Computed values

We ran GGA-PBE on ZB InP (ε_[111] = +1%, uniaxial) and found that its calculated E_gap is 0.6 eV. Experiment gives unstrained InP (cubic (-43m), F-43m) a band gap of 1.35 eV.

We ran GGA-PBEsol on BeZnSeTe (space group P3m1) (-1% biaxial strain in the (0001) plane) and found that its calculated E_gap is 1.4 eV.

When Rb2PbCl6 (space group Fm-3m) is calculated with HSE06, the calculated E_gap is 2.4 eV.

When Al2Ge (space group I4/mcm) is calculated with SCAN, the calculated E_gap is 0.0 eV.

When zinc-blende AlSb (-3% (110) biaxial strain) is calculated with mBJ, the calculated E_gap is 1.2 eV. Measurements on unstrained AlSb (F-43m) find a band gap of 1.6 eV.

When rock-salt YAs (-3% (001) biaxial strain) is calculated with r²SCAN, the calculated E_gap is 0.0 eV.

When rock-salt PbTe is calculated with r²SCAN, the calculated E_gap is 1.1 eV. Experiment gives it a band gap of 0.31 eV (cubic, 298 K).

When BeHgS2 (space group P-4m2) is calculated with HSEsol, the calculated E_gap is 2.1 eV.

When fcc Au (at 4 gigapascals) is calculated with PBE+D3, the calculated E_gap is 0.0 eV. Experiment gives Au (Fm-3m) at ambient pressure a band gap of 0 eV (a metal, no gap).

When antifluorite Na2Se (space group Fm-3m) (+3% biaxial strain in the (001) plane) is calculated with GGA-PBE, the calculated E_gap is 1.9 eV.

When rock-salt MgS (ε_[001] = +3%, uniaxial) is calculated with HSE06@PBE, the calculated E_gap is 3.7 eV.

When cubic K2SiF6 (space group Fm-3m) (at 9 GPa) is calculated with HSE06@PBE, the calculated E_gap is 11.1 eV. Measurements on K2SiF6 (Fm-3m) at ambient pressure find an optical gap of 9.6 eV (powder, 7.3 K, exciton peak in synchrotron VUV luminescence excitation spectrum).

We ran mBJ on Al4P3N (space group R3m) and found that its calculated E_gap is 1.3 eV.

We ran GW (G0W0 from PBE) on rock-salt NaCl (ε_[110] = +1.6%, uniaxial) and found that its calculated E_gap is 8.0 eV. Experimentally, unstrained NaCl (Fm-3m) has a band gap of 9.0 eV.

We ran GW (G0W0 from PBE) on zinc-blende AlP (space group F-43m) (-1% (001) biaxial strain) and found that its calculated E_gap is 2.3 eV. Measurements on unstrained AlP (zincblende, F-43m) find a band gap of 2.45 eV (298 K, indirect).

We ran LDA on perovskite KTaO3 and found that its calculated E_gap is 2.1 eV. As measured, it has a band gap of 3.5 eV (perovskite, approximate).

When AlBAs2 (space group R3m) (+1.6% biaxial strain in the (0001) plane, other dimensions held) is calculated with GLLB-SC, the calculated E_gap is 0.7 eV.

We ran LDA on face-centered cubic Ag (at 9 gigapascals) and found that its calculated E_gap is 0.0 eV. In experiments on Ag (Fm-3m) at ambient pressure, the band gap is 0 eV (a metal, no gap).

When ZB GaAs ([110]–[001] shear strain: +1.5%) is calculated with GGA-PBEsol, the calculated E_gap is 0.3 eV. Experiment gives unstrained GaAs (zincblende, F-43m) a band gap of 1.42 eV (298 K).

When orthorhombic FeS2 is calculated with PBE0 (remark: doubtful: the step to a band edge, which was taken from another method's bands, may not hold here), the calculated E_gap is 2.8 eV.

We ran HSE06@PBE on ordered CdS0.5Te0.5 (space group P-4m2) (+1.5% (001) biaxial strain) and found that its calculated E_gap is 1.3 eV.

We ran GLLB-SC on MgMoN2 (space group P6_3/mmc) and found that its calculated E_gap is 1.1 eV.

When layered LiCoO2 (-1.5% (0001) biaxial strain) is calculated with mBJ, the calculated E_gap is 3.9 eV.

When CrB-type NbB (space group Cmcm) (+2.25% shear strain between [010] and [001]) is calculated with LDA, the calculated E_gap is 0.0 eV. Experiment gives unstrained NbB (B_f, Cmcm) a band gap of 0 eV (a metal, no gap).

When TaVCN (space group P-6m2) is calculated with PW91, the calculated E_gap is 0.0 eV.

We ran mBJ on ordered Si0.5Ge0.25Sn0.25 (space group P-4m2) (-1% (001) biaxial strain) and found that its calculated E_gap is 0.7 eV.

We ran GGA-PBEsol on B2 ZrRu (at 4 gigapascals) and found that its calculated E_gap is 0.0 eV.

When anatase TiO2 (space group I41/amd) (at 1.5 GPa) is calculated with r²SCAN, the calculated E_gap is 2.5 eV. As measured, TiO2 (anatase, I41/amd) at ambient pressure has a band gap of 3.2 eV (bulk).

We ran r²SCAN on ZrV2C3 (space group I4/mmm) and found that its calculated E_gap is 0.0 eV.

We ran PBE0 on zinc-blende CdTe (space group F-43m) (at 2 gigapascals) and found that its calculated E_gap is 2.3 eV. In the lab, CdTe (sphalerite, F-43m) at ambient pressure shows a band gap of 1.5 eV (at Γ).

We ran r²SCAN on PtS (space group P4_2/mmc) (ε_[001] = +1.5%, uniaxial) and found that its calculated E_gap is 0.6 eV. In experiments on PtS (tetragonal, B17, P42/mmc), the band gap is 0.64 eV (polycrystal, thermal gap, p-type).

When Al3NP2 (space group P3m1) is calculated with SCAN, the calculated E_gap is 0.5 eV.